Simulation summary

* ε-tantalum nitride (P-62m): vdW-DF-cx (remark: doubtful) N(E) within ~0.2 eV of E_F 0.096 states/eV per atom
* K4IF3 (Pm-3m): PBE mean high-frequency relative permittivity 2.127, long-wavelength index of refraction (isotropic average) 1.458, birefringence (n_e − n_o) 0.000
* rhombohedral S2TlY (R-3m): LDA volume per atom 24 Å^3/atom
* hexagonal niobium carbide (P63/mmc), with the lattice vectors of NbN: r2SCAN resistivity–mean free path product in the basal plane 10.13 10⁻¹⁶ Ω m², ρ_0 × λ (∥ c) 5.209 10⁻¹⁶ Ω m², Poisson's ratio (Hill) 0.341, polycrystalline P-wave velocity 8.175 km s⁻¹, aggregate shear-wave velocity V_S 4.014 km s⁻¹, θ_D from the mean sound velocity 609.9 K; vs measured: unstrained NbC (Fm-3m): Debye temperature = 742 K (from elastic constants, per gram-atom of alloy); unstrained NbC (fcc, Fm-3m): Poisson's ratio = 0.21
* Y2C (R-3m): PET-OMat-S (machine-learned potential) softest optical mode frequency at q = 0 (negative if unstable) 130.0 cm-1
* rock salt strontium sulfide (Fm-3m): WC calculated band gap E_g 2.3 eV; vs measured: band gap = 4.32 eV (an indirect gap, at an unstated temperature)
* tetragonal B2NP (P-4m2), -1% [001] uniaxial strain: PBEsol polycrystalline shear modulus in the Voigt-Reuss-Hill approximation 216.3 GPa, Young's modulus (Voigt–Reuss–Hill average) 497.4 GPa, C11 516.8 GPa, C12 43.20 GPa, C13 127.7 GPa
* tetragonal Co2RhW (P4/mmm): PBEsol N(E) within ~0.2 eV of E_F 0.673 states/eV per atom, average Fermi velocity 2.887 10⁵ m/s, near-E_F spin polarization -7.13 %, maximum local spin moment 0.344 μB
* CsCl-type MgPd (Pm-3m): PBEsol bulk modulus B_0 104 GPa
* trigonal ordered Ge0.25Si0.75 (P3m1), (0001) plane strained biaxially by +1.6%: GW (G₀W₀@PBE) calculated band gap E_g 0.8 eV
* In (I4/mmm): PBEsol resistivity–mean free path product in the basal plane 6.737 10⁻¹⁶ Ω m², ρ_0 × λ (∥ c) 7.503 10⁻¹⁶ Ω m²
* trigonal GaHSnSr (P3m1), (0001) plane strained biaxially by +0.8%: PBEsol volume per atom 21 Å^3/atom; vs measured: unstrained GaHSnSr (P3m1): volume = 22.59 Å³/atom (diffraction)
* CuAlTe2 (I-42d): PET-OMAD-S (machine-learned potential) polycrystalline shear modulus in the Voigt-Reuss-Hill approximation 21.28 GPa, Young's modulus (Voigt–Reuss–Hill average) 56.70 GPa, C11 73.34 GPa, C12 47.13 GPa, C13 47.94 GPa, C33 73.76 GPa
* zinc blende gallium nitride: PBEsol calculated density 6.117 g/cc, average nearest-neighbor distance ⟨d_NN⟩ 1.947 Å, cell length a 4.497 Å, mean Ga-site bond distance (CN = 4) 1.947 Å; vs measured: density = 6.095 g/cm³ (zincblende), a = 4.52 Å (cubic, 300 K)
* CsCl-type rhodium aluminide, -1% [111] uniaxial strain: PBEsol 300 K lattice-scattering resistivity in the basal plane 4.311 μΩ·cm, phonon resistivity ρ_ph parallel to c at room temperature 4.244 μΩ·cm, electron-phonon mass enhancement parameter λ 0.116, electronic mean free path at room temperature 56.68 nm
* CrB-type scandium monosilicide: PBEsol θ_D from the mean sound velocity 584.9 K